Benchmark for ordered inverse spinel Mg2TiO4

Lattice constant a. Calculations give 5.974 Å with r²SCAN. In the lab it is 5.977 Å (powder XRD) and 5.974 Å (tetragonal qandilite, low-temperature form synthesized at 773 K).

Density. Calculations give 3.55 g/cm³ with r²SCAN. Experiment gives 3.52 g/cm³ (tetragonal).

Lattice constant c. Calculations give 8.393 Å with r²SCAN. In the lab it is 8.414 Å (powder diffraction) and 8.412 Å (tetragonal).